Computed values

W2AlN (P63/mmc), (10-10) surface, 4.9 Å film / r2SCAN meta-GGA / workfunction 4.5 eV
orthorhombic Ga5P4As (Imm2, orthorhombic) / PW91 / electron effective mass m* 0.08 m₀
rhombohedral GaAl2N3 (R3, rhombohedral), Ga-site Fe (site 1 of 2), sublattice concentration 1/8 / DFT (PBE) / net magnetic moment of the simulation cell (spin only) 5.001 μB / largest atomic spin magnetic moment 3.744 μB
monoclinic InAl2N3 (Cm, monoclinic) / DFT (PBE) (remark: doubtful: it includes the strain energy of another functional's geometry) / formation energy from the elements -0.8 eV/atom
tetragonal BaSe (I4/mmm, tetragonal), neutral Ba-site vacancy, 32-atom simulation cell, -0.75% equibiaxial strain parallel to (001) / DFT-LDA (remark: doubtful) / net magnetic moment of the simulation cell (spin only) 0.114 μB / largest atomic spin magnetic moment 0.023 μB
SnGeSe4 (I-4), In substituting for Sn, under +1.5% of biaxial strain in the (001) plane, 1 in 5 / HSE06 hybrid DFT / calculated maximum bandgap in the neighbourhood of the Fermi energy 1.972 eV / calculated electronic gap between occupied and empty levels 0.213 eV / net magnetic moment of the simulation cell (spin only) 1 μB / largest atomic spin magnetic moment 0.082 μB
monoclinic Si (C2/m, monoclinic), neutral single vacancy (site 4 of 4), 48-atom host supercell, chemical potentials taken from the elemental phases / DFT (PBE) (remark: doubtful) / formation energy 2.9 eV
BN (P-6m2), sheet, 1 layer / HSE06@PBE / ionization potential (IP) 6.7 eV
rock-salt InTe(110), 13.1 Å thick layer / revPBE+D3(BJ) / workfunction 4.2 eV
bromellite (BeO) / DFT (PBE) / mean atomic volume 7 Å³/atom; vs experiment: volume 6.90 Å³/atom (diffraction)
Mg3STe2 (P3m1), As substituting for Te (site 1 of 2), 1 in 8 / r2SCAN meta-GGA (remark: doubtful: the moment doesn't fit the electron count, so bands are partly filled on this k-mesh) / net magnetic moment of the simulation cell (spin only) 0.778 μB / largest atomic spin magnetic moment 0.229 μB
monoclinic SiGe (C2/m, monoclinic) / DFT (PBEsol) / mean atomic volume 21 Å³/atom
zinc-blende GaSb (F-43m), neutral Ga vacancy, 32-atom cell, Sb-rich / DFT (PBE) (remark: doubtful) / formation energy 1.9 eV
Al4TeSeS2, neutral Te vacancy in a sheet, 32-atom cell, from the pure elements / MACE-MPA-0 (machine-learned potential) / formation energy 1.9 eV
orthorhombic In3PAsSb (Imm2, orthorhombic) / DFT (PBEsol) / mean atomic volume 29 Å³/atom
rhombohedral Ti4VCN4 (R3m, rhombohedral) / DFT-LDA / density of states within about 0.4 eV of the Fermi energy 0.465 states/eV per atom